1. Ba2Sc2Si2O in I4/mmm: r²SCAN+rVV10 EFG V$_{zz}$ (Ba) 3.85 ×10²¹ V/m², electric field gradient asymmetry η at the barium nucleus 0.00, Ba NQCC (absolute value) 22.0 MHz, highest nuclear quadrupole resonance frequency of barium 11.0 MHz, EFG V$_{zz}$ (Sc) -1.32 ×10²¹ V/m², electric field gradient asymmetry η at the scandium nucleus 0.80
2. Ba$_2$RhZnN in P4/mmm: r²SCAN+rVV10 EFG V$_{zz}$ (Ba) -22.6 ×10²¹ V/m², electric field gradient asymmetry η at the barium nucleus 0.06, Ba NQCC (absolute value) 129 MHz, highest nuclear quadrupole resonance frequency of barium 64.5 MHz, EFG V$_{zz}$ (Rh) -15.4 ×10²¹ V/m², electric field gradient asymmetry η at the rhodium nucleus 0.00
3. Sr$_6$Ag$_2$N in P2$_1$/c: DFT (r2SCAN) EFG V$_{zz}$ (Ag) 4.51 ×10²¹ V/m², electric field gradient asymmetry η at the silver nucleus 0.34, EFG V$_{zz}$ (N) 0.61 ×10²¹ V/m², electric field gradient asymmetry η at the nitrogen nucleus 0.92, N NQCC (absolute value) 0.302 MHz, highest nuclear quadrupole resonance frequency of nitrogen 0.295 MHz
4. Ba3YInS6 in R-3c: r²SCAN+rVV10 EFG V$_{zz}$ (Ba) 4.62 ×10²¹ V/m², electric field gradient asymmetry η at the barium nucleus 0.04, Ba NQCC (absolute value) 26.3 MHz, highest nuclear quadrupole resonance frequency of barium 13.2 MHz, EFG V$_{zz}$ (Y) -6.41 ×10²¹ V/m², electric field gradient asymmetry η at the yttrium nucleus 0.00
5. Sc$_3$MgN in Pm$\bar{3}$m: DFT (r2SCAN) EFG V$_{zz}$ (Sc) -5.69 ×10²¹ V/m², electric field gradient asymmetry η at the scandium nucleus 0.00, Sc NQCC (absolute value) 30.2 MHz, highest nuclear quadrupole resonance frequency of scandium 6.48 MHz, EFG V$_{zz}$ (Mg) 0.00 ×10²¹ V/m², EFG V$_{zz}$ (N) 0.00 ×10²¹ V/m²
6. Pd$_2$CuAu in P4/mmm: DFT (r2SCAN) EFG V$_{zz}$ (Pd) 2.92 ×10²¹ V/m², electric field gradient asymmetry η at the palladium nucleus 0.50, Pd NQCC (absolute value) 46.6 MHz, highest nuclear quadrupole resonance frequency of palladium 13.4 MHz, EFG V$_{zz}$ (Cu) 0.06 ×10²¹ V/m², electric field gradient asymmetry η at the copper nucleus 0.00
7. Ag$_2$CdGeO$_4$ in I$\bar{4}$: DFT (r2SCAN) EFG V$_{zz}$ (Cd) 20.4 ×10²¹ V/m², electric field gradient asymmetry η at the cadmium nucleus 0.00, EFG V$_{zz}$ (Ge) -0.82 ×10²¹ V/m², electric field gradient asymmetry η at the germanium nucleus 0.00, Ge NQCC (absolute value) 3.89 MHz, highest nuclear quadrupole resonance frequency of germanium 0.648 MHz
8. NaSr$_3$NbO$_6$ in R$\bar{3}$c: DFT (r2SCAN) EFG V$_{zz}$ (Na) -1.52 ×10²¹ V/m², electric field gradient asymmetry η at the sodium nucleus 0.00, Na NQCC (absolute value) 3.83 MHz, highest nuclear quadrupole resonance frequency of sodium 1.92 MHz, EFG V$_{zz}$ (Sr) -5.55 ×10²¹ V/m², electric field gradient asymmetry η at the strontium nucleus 0.05
9. YSc12In3 in P4/mmm: DFT (r2SCAN) EFG V$_{zz}$ (Y) 4.11 ×10²¹ V/m², electric field gradient asymmetry η at the yttrium nucleus 0.00
10. r-BN in R3m: r²SCAN+rVV10 EFG V$_{zz}$ (B) 2.93 ×10²¹ V/m², electric field gradient asymmetry η at the boron nucleus 0.00, B NQCC (absolute value) 2.87 MHz, highest nuclear quadrupole resonance frequency of boron 1.44 MHz, EFG V$_{zz}$ (N) -0.22 ×10²¹ V/m², electric field gradient asymmetry η at the nitrogen nucleus 0.00; vs expt.: BN (P63/mmc): quadrupole coupling 2.922 MHz (for B, for ¹¹B, at room temperature, by nuclear quadrupole resonance, on a flake about 30 nm thick)
11. K3PS4 in Pnma: r²SCAN+rVV10 EFG V$_{zz}$ (P) -0.63 ×10²¹ V/m², electric field gradient asymmetry η at the phosphorus nucleus 0.98
12. Pd5Zn in C2/m: DFT (r2SCAN) EFG V$_{zz}$ (Zn) 2.13 ×10²¹ V/m², electric field gradient asymmetry η at the zinc nucleus 0.68, Zn NQCC (absolute value) 6.30 MHz, highest nuclear quadrupole resonance frequency of zinc 1.76 MHz